According to DFT (r2SCAN), tetragonal indium monotelluride has a volume of 33.3 Å³ per atom. Measurements on InTe (Fm-3m) find a volume of 29.22 Å³/atom (diffraction). According to PBE0, trigonal Ca7Mg4VO12 (P3m1) has a volume of 11.9 Å³ per atom. According to DFT (r2SCAN), monoclinic Mg2Si5N8 (P2_1) has a volume of 11.5 Å³ per atom. According to DFT (r2SCAN), rutile GeO2 (P42/mnm) has a volume of 9.3 Å³ per atom. As measured, GeO2 (P42/mnm) has a volume of 9.23 Å³/atom (diffraction). According to DFT (r2SCAN), cubic ScNi3 (Pm-3m) has a volume of 12.4 Å³ per atom. According to DFT (r2SCAN), orthorhombic Ca5Zr3F22 (P2_12_12) has a volume of 12.2 Å³ per atom. Measurements on it find a volume of 12.21 Å³/atom (296 K, diffraction). According to r²SCAN+rVV10, ZnIn2SnO6 (R3) has a volume of 11.9 Å³ per atom. At the DFT (r2SCAN) level, TmPt5 (Cmmm) shows a volume of 16.3 Å³ per atom. At the DFT (r2SCAN) level, orthorhombic Y5Co5Ga (Cmcm) shows a volume of 19.8 Å³ per atom. Experiment gives it a volume of 19.80 Å³/atom (diffraction). At the DFT (r2SCAN) level, cubic ThSe (thorium monoselenide) (Fm-3m) shows a volume of 26.2 Å³ per atom. In the lab, ThSe (Fm-3m) shows a volume of 25.19 Å³/atom (diffraction). According to r²SCAN+U, monoclinic Pb2V3O9 (Cc) has a volume of 13.7 Å³ per atom. When Pb2V3O9 (P1) is measured, the volume is 13.55 Å³/atom (293 K, diffraction). According to r²SCAN+U+rVV10, Mg4VO5 (C2/m) has a volume of 9.4 Å³ per atom. At the r²SCANh level, monoclinic Sr3WO6 (tristrontium tungstate) (P2_1/c) (nonmagnetic calculation) shows a volume of 14.2 Å³ per atom. At the DFT (r2SCAN) level, monoclinic Sc3PtGe3 (C2/m) shows a volume of 18.5 Å³ per atom. At the DFT (r2SCAN) level, LiZrGe (P4/nmm) shows a volume of 17.6 Å³ per atom. According to DFT-PBEsol, ScAuGe (P63mc) has a volume of 18.2 Å³ per atom. Experiment gives it a volume of 18.34 Å³/atom (diffraction). According to r²SCANh, tetragonal Mg16Sn15GeP32 (I-4) has a volume of 24.7 Å³ per atom. According to DFT (r2SCAN), hexagonal Zr5NiGe3 (P6_3/mcm) has a volume of 18.6 Å³ per atom. At the DFT (r2SCAN) level, Ca2LaAu3 (Cmmm) shows a volume of 24.6 Å³ per atom. According to DFT (r2SCAN), cubic Sc3GaN (Pm-3m) has a volume of 16.7 Å³ per atom. At the r²SCAN+rVV10 level, orthorhombic Sc3Ni2Si3 (Cmcm) shows a volume of 15.5 Å³ per atom. As measured, it has a volume of 15.80 Å³/atom (diffraction). At the r²SCAN+rVV10 level, trigonal ScGeSe (P-3m1) shows a volume of 23.2 Å³ per atom. At the r²SCAN+rVV10 level, Hf3SiO8 (I-42m) shows a volume of 10.5 Å³ per atom. At the DFT (r2SCAN) level, orthorhombic Mo2BeB (Amm2) shows a volume of 10.8 Å³ per atom. At the DFT (r2SCAN) level, Ba2ZnTeO6 (C2/m) shows a volume of 14.1 Å³ per atom. According to hybrid DFT (HSE06), orthorhombic Ba4Ti3O10 (Fmm2) has a volume of 13.9 Å³ per atom. At the DFT (r2SCAN) level, orthorhombic Y3Co3Cu (Cmcm) shows a volume of 18.7 Å³ per atom. At the DFT (r2SCAN) level, Ti2Ga3Al (Cmmm) shows a volume of 15.4 Å³ per atom. According to DFT (r2SCAN), orthorhombic WRh7 (Cmmm) has a volume of 13.9 Å³ per atom. According to DFT-PBEsol, cubic Cu7Ge (Fm-3m) has a volume of 11.7 Å³ per atom. According to hybrid DFT (HSE06), cubic BaNb2O6 (barium metaniobate) (Fm-3m) has a volume of 14.0 Å³ per atom. Experiment gives BaNb2O6 (P21/c) a volume of 13.86 Å³/atom (diffraction). At the DFT (r2SCAN) level, orthorhombic ThNb2N4 (Cmcm) shows a volume of 12.4 Å³ per atom.